MgCd6S7 in R3m, +0.75% (0001) biaxial strain | GGA-PBEsol | calculated Eg (direct): 1.220 eV
Pb2CdO2I2 in C2/m | rVV10 | lowest optical phonon frequency at Γ (imaginary shown as negative): 47.61 1/cm
In2S2Te in Immm | r2SCAN meta-GGA | cell length a: 3.916 angstrom | unit-cell edge length b: 5.405 angstrom | c-axis lattice parameter: 12.94 angstrom | density ρ: 5.110 g cm⁻³ | average nearest-neighbor distance ⟨dNN⟩: 2.661 angstrom
SnSSe in Ima2 | r²SCAN+D3(BJ) | density ρ: 4.071 g cm⁻³ | average nearest-neighbor distance ⟨dNN⟩: 2.465 angstrom | cell length a: 6.542 angstrom | unit-cell edge length b: 9.092 angstrom | c-axis lattice parameter: 6.303 angstrom | mean distance between the tin site and the 4 closest atoms: 2.485 angstrom
tetraindium tritelluride in Pnnm, -4.5% (100) biaxial strain, out-of-plane dimension fixed | HSE06 hybrid DFT (remark: doubtful) | calculated VBM–CBM gap: 0.3 eV [expt.: unstrained In4Te3 (Pnnm): band gap 0.46 eV]
Hf3Ta4TiSi4 in Amm2 | r²SCAN+SOC | density of states N(E) averaged over approximately EF ± 0.4 eV: 0.507 states/eV per atom
anatase titania, [001]–[100] shear strain: +2.25% | GFN1-xTB (tight binding) (remark: doubtful) | conduction-band effective mass: 1.09 m_0 [expt.: unstrained TiO2 (anatase, I41/amd): electron mass 1 m_e (approximate)]
AgCu2I4 in P-42m, -1% (110) biaxial strain | optB86b-vdW | density of states N(E) averaged over approximately EF ± 0.2 eV: 0.764 states/eV per atom
Sr2ZrPt3Sb4 in P-4m2, +1.2% (001) biaxial strain | CHGNet 0.3.0 (machine-learned potential) (remark: doubtful: it relaxed to a cell whose proportions differ from the given one's by over 8%) | elastic strain energy: 1.265 meV/atom | average of the two in-plane principal stresses (tension taken as positive): 0.635 GPa
Ru7Al3 in C2/m | r2SCAN meta-GGA | mean first-shell distance ⟨R⟩ for the Al site: 2.745 angstrom
MnWCr4 in Pmma | GGA-PBEsol | formation energy: 0.1 eV/atom
yttrium chromite in Pnma, under uniaxial strain of +1.6% in the [100] direction, other dimensions fixed | r²SCAN+rVV10 (remark: not the ground state; doubtful: the result may have an error that comes from the set-up or the analysis) | conduction-band effective mass: 1.59 m_0
MoBr4 in C2/m, +1.6% uniaxial strain along [001] | r²SCAN+rVV10 | cell length a: 12.20 angstrom | unit-cell edge length b: 6.926 angstrom | c-axis lattice parameter: 8.744 angstrom | density ρ: 5.057 g cm⁻³ | average nearest-neighbor distance ⟨dNN⟩: 2.506 angstrom | d_min(Br–first shell): 2.459 angstrom
TiNi5Cu2 in I4/mmm, -0.8% biaxial strain in the (001) plane | GAM (remark: doubtful: the average over energy may be far from the value at the Fermi level itself, and can even change the other way) | density of states N(E) averaged over approximately EF ± 0.2 eV: 0.690 states/eV per atom
NbIrGa5 in P4/mmm, on the lattice of ZrIrGa5 | r2SCAN meta-GGA | average nearest-neighbor distance ⟨dNN⟩: 2.632 angstrom | mean distance between the niobium site and the 14 closest atoms: 2.963 angstrom
C36H22Br3N10 in P-1 | DFT-LDA | net magnetization: 0.0 μ_B/atom
PbHgTe2 in P4/mmm | r²SCAN+rVV10 | density of states N(E) averaged over approximately EF ± 0.2 eV: 0.501 states/eV per atom
calcium pentafluoroaluminate in Immm | CAM-B3LYP | calculated VBM–CBM gap: 12.6 eV
V2Nb2S5Se3 in Pm, ferromagnetic order | HSE06+D3(BJ) | calculated VBM–CBM gap: 0.0 eV
PS2 in C2/m, lattice parameters set to AsS2 values | HSE06+D3 | calculated Eg (direct): 2.050 eV | harmonic average of the effective mass of holes over crystal directions: 0.306 m_0
VN4 in P-1 | GGA-PBEsol (remark: not the ground state) | formation energy: 0.1 eV/atom
RbFeCl3 in Pm-3m, -1.5% uniaxial deformation along [001] | PBEsol+SOC (remark: doubtful: the average over energy may be far from the value at the Fermi level itself, and can even change the other way) | density of states N(E) averaged over approximately EF ± 0.4 eV: 0.828 states/eV per atom
tetraphosphorus nonasulfide in P2_1/c, +2% uniaxial deformation along [100] | PET-OMAD-S+D3(BJ) (machine-learned potential) | volume per atom: 22 A^3/atom [expt.: unstrained P4S9 (P21/c): volume 25.03 Å³/atom (diffraction)]
C6H10O3 in P32, at 8 GPa | GW (G₀W₀@HSE06) | calculated Eg (direct): 8.104 eV
Co9ZnGa2 in P4/mmm, -4.5% biaxial strain in the (001) plane | r2SCAN meta-GGA | density of states N(E) averaged over approximately EF ± 0.4 eV: 0.940 states/eV per atom | spin polarization P close to the Fermi level: -71.94 % | maximum spin magnetic moment on a single atom: 1.821 μ_B
Fe6Pt5Ni in Immm | MACE-MPA-0 (machine-learned potential) | formation energy: -0.2 eV/atom
La2OSeF2 in R-3m, pressure: 16 GPa | GGA-PBEsol | volume per atom: 16 A^3/atom
BaMgO2 in P4/mmm | RPA@r²SCAN | formation energy: -2.3 eV/atom
ZnTi2O4 in Cmcm | PET-OMat-S (machine-learned potential) | volume per atom: 10 A^3/atom
Mo4AuGeC2 in P-6m2 | r2SCAN meta-GGA (remark: without LO-TO splitting) | highest-frequency Γ mode without LO–TO splitting: 606 1/cm
Pb2Y2ZnW2O12 in R-3 | r2SCAN meta-GGA | cell length a: 5.599 angstrom | c-axis lattice parameter: 26.56 angstrom | density ρ: 8.410 g cm⁻³ | average nearest-neighbor distance ⟨dNN⟩: 2.033 angstrom | d_min(Pb–first shell): 2.522 angstrom | longest Pb–neighbour distance in the first coordination sphere: 2.551 angstrom
MnCoGe in P6_3/mmc | MACE-MPA-0 (machine-learned potential) | volume per atom: 13 A^3/atom